Computed values

formula; space group; system; measured; method; remark; calculated E_g^dir [eV]
Hf2N2S; P-3m1; at 4 GPa; -; HSEsol; -; 2.909
BP; R3̄m; -; BP (F-43m): smallest direct gap 4.25 eV (film, photo- and electroreflectance); LDA (VWN); -; 2.375
LaHS2; P21/m; -2% uniaxial strain along [100]; -; rSCAN; -; 2.834
δ-GaSe; -; -2% uniaxial strain along [1-100]; GaSe (P63mc): band gap 2.3 eV (film, 3 layers, 77 K, scanning tunnelling spectroscopy); HSE06+D3(BJ); -; 2.058
Cd3PbSeTe3; R3m; -; -; DFT-HSE06; -; 1.597
GaAlN₂; P4/mmm; +3% uniaxial strain along [100], other dimensions held; -; DFT-HSE06; -; 3.028
Ca₄ClF₇; Pm; -; -; DFT-HSE06; -; 7.350
MgHg₂STe₂; P3m1; -; -; r²SCAN0; -; 1.444
NaInO2; I-42d; -; NaInO2 (R-3m): band gap 3.9 eV (powder); DFT-HSE06; doubtful: it relaxed to a cell whose proportions differ from the given one's by over 8%; 3.053
SnHg₂MgTe₄; I4̄; -; -; SCAN; -; 1.079
pyrite-type SiO2; Pa-3; at 1.5 GPa; SiO2 (P42/mnm) at ambient pressure: optical gap 8.75 eV (single crystal, 290 K, optical absorption threshold); DFT-PBEsol; -; 4.454
Sr₃Sc₂O₅Te; P4/mmm; -; -; B3PW91; -; 3.812